{"formula": "intermetallic Sc₅Mn₄Cu", "sg": "#123", "xc": "GGA-PBEsol", "density [g/cm³]": 5.252, "mean distance to the nearest neighbour [Å]": 2.745, "lattice constant a [Å]": 3.129, "lattice constant c [Å]": 16.41, "mean distance from the Mn site to its 8 nearest neighbours [Å]": 2.742}
{"formula": "3R-niobium disulfide", "sg": "#160", "case": "under an applied pressure of 2 GPa", "xc": "r²SCAN+D3(BJ)", "change in volume [%]": -3.946}
{"formula": "Si₂H₂Cl₄", "sg": "#14", "case": "under an applied pressure of 1 GPa", "xc": "HSE06+D3", "remark": "without LO-TO splitting", "highest zone-center phonon [cm⁻¹]": 2302}
{"formula": "C₂N₄O₄Se₃", "sg": "#15", "xc": "HSE06+D3", "theoretical band gap [eV]": 2.05}
{"formula": "UCu5", "sg": "F-43m", "xc": "r²SCAN-L", "theoretical band gap [eV]": 0.00, "experiment": "band gap = 0 eV (a metal, no gap)"}
{"formula": "Y₅P₄Sb", "sg": "#166", "case": "ε_biax = -3% in the (101̄0) plane", "xc": "PET-OMAD-S (machine-learned potential)", "volume [Å³ per atom]": 22.3}
{"formula": "HfZr2Se6", "sg": "P-31c", "case": "+1% biaxial strain in the (0001) plane", "xc": "r²SCAN+D3(BJ)", "volume [Å³ per atom]": 25.8}
{"formula": "K₂VI₅Br", "sg": "#107", "xc": "SevenNet-0 (machine-learned potential)", "remark": "doubtful: it relaxed to a cell whose proportions differ from the given one's by over 8%", "volume [Å³ per atom]": 40.3}
{"formula": "W₂Pb₂S₅Se₃", "sg": "#156", "xc": "DFT-LDA", "density of states within about 0.4 eV of the Fermi level [states/eV per atom]": 0.452}
{"formula": "Al₂Zr₂TeSe", "sg": "#99", "case": "ε_biax = -1% in the (110) plane", "xc": "r²SCAN", "lattice constant a [Å]": 4.596, "lattice constant c [Å]": 6.292, "density [g/cm³]": 5.538, "mean distance to the nearest neighbour [Å]": 2.673, "shortest distance from Se to its first shell of neighbours [Å]": 2.528, "longest distance from Se to its first shell of neighbours [Å]": 3.311}
{"formula": "rocksalt indium nitride", "xc": "SevenNet-0 (machine-learned potential)", "remark": "without LO-TO splitting", "highest zone-center phonon [cm⁻¹]": 267, "experiment": "InN (F-43m): highest zone-centre phonon = 457 cm⁻¹ (film, Raman scattering)"}
{"formula": "AuZn2", "sg": "Immm", "xc": "GGA-PBEsol", "theoretical band gap [eV]": 0.00}